Calculated properties

* cubic cadmium(II) selenide (F-43m): GGA-PBEsol lattice parameter along the a axis 6.090 angstrom, ρ_calc 5.629 g/cm³, ⟨d_NN⟩ 2.637 angstrom, minimum first-shell distance around Cd 2.637 angstrom, largest Cd–ligand distance in the first coordination shell 2.637 angstrom [measured: a = 6.06 Å (zincblende, 300 K), density = 5.66 g/cm³ (zinc blende)]
* löllingite-type ruthenium diarsenide, (001) biaxial strain, ε = +2%: GGA-PBEsol lattice parameter along the a axis 5.541 angstrom, lattice parameter b 6.295 angstrom, unit-cell parameter c 2.937 angstrom, ρ_calc 8.136 g/cm³, ⟨d_NN⟩ 2.481 angstrom, minimum first-shell distance around Ru 2.481 angstrom [measured: RuAs2 (Pnnm): a = 5.41, b = 6.17 Å (on the paper's own axes); unstrained RuAs2 (anduoite (marcasite type), Pnnm): density = 8.25 g/cm³]
* ordered In0.25Ga0.75P (P-4m2): GGA-PBEsol lattice parameter along the a axis 3.915 angstrom, unit-cell parameter c 11.14 angstrom, ρ_calc 4.357 g/cm³, ⟨d_NN⟩ 2.384 angstrom
* LiS2Sc (R-3m), 8 GPa: GGA-PBEsol lattice parameter along the a axis 3.546 angstrom, unit-cell parameter c 17.19 angstrom, ρ_calc 3.088 g/cm³, ⟨d_NN⟩ 2.494 angstrom, minimum first-shell distance around Li 2.490 angstrom, largest Li–ligand distance in the first coordination shell 2.490 angstrom [measured: LiS2Sc (R-3m) at ambient pressure: a = 3.687 Å (powder diffraction)]
* Al2RhRu (P4/mmm): GGA-PBEsol lattice parameter along the a axis 4.194 angstrom, unit-cell parameter c 2.983 angstrom, ρ_calc 8.164 g/cm³, ⟨d_NN⟩ 2.573 angstrom
* beta-dimagnesium silicide: GGA-PBEsol lattice parameter along the a axis 6.325 angstrom, ρ_calc 2.013 g/cm³, ⟨d_NN⟩ 2.739 angstrom [measured: a = 6.39 Å (fluorite, X-ray powder diffraction), density = 1.99 g/cm³ (cubic, 298 K)]
* zinc-blende ZnSe (F-43m): GGA-PBEsol lattice parameter along the a axis 5.629 angstrom, ρ_calc 5.375 g/cm³, ⟨d_NN⟩ 2.438 angstrom, average distance between Zn and its 4 nearest neighbours 2.438 angstrom [measured: a = 5.66 Å (cF8), density = 5.27 g/cm³ (Irtran 4)]
* rock-salt ScN (Fm-3m), at 2 GPa: r2SCAN meta-GGA lattice parameter along the a axis 4.484 angstrom, ρ_calc 4.343 g/cm³, ⟨d_NN⟩ 2.242 angstrom, minimum first-shell distance around N 2.242 angstrom, largest N–ligand distance in the first coordination shell 2.242 angstrom, volumetric strain -0.914 % [measured: ScN (NaCl type, Fm-3m) at ambient pressure: density = 4.34 g/cm³ (298 K); ScN (face-centred cubic, Fm-3m) at ambient pressure: a = 4.496 Å]